DFT results

DFT (PBEsol) run on HfNi4 in #87 finished: volume = 12.2 Å³ per atom
mBEEF run on Ba2CuAuO4 in P4/mmm finished: volume = 17.3 Å³ per atom
EAM (force field) run on Ta4AlW5 in #123, +1% (001) biaxial strain finished: volume = 17.0 Å³ per atom
HSE06 hybrid DFT run on NaCrTiS4 in #8, at p = 5 GPa finished: volume = 18.5 Å³ per atom
vdW-DF2 run on MgCdZnO3 in #164 finished: volume = 11.7 Å³ per atom
r²SCAN-L run on zeta′-Au5Sn finished: volume = 19.0 Å³ per atom [experimental value: volume = 17.88 Å³/atom (diffraction)]
r²SCAN-L run on SrNi2Si2N in #139, +1% uniaxial strain parallel to [100] finished: volume = 14.6 Å³ per atom
DFT-LDA run on MgSnGe2O6 in #146 (remark: doubtful: it relaxed to a cell whose proportions differ from the given one's by over 8%) finished: volume = 12.6 Å³ per atom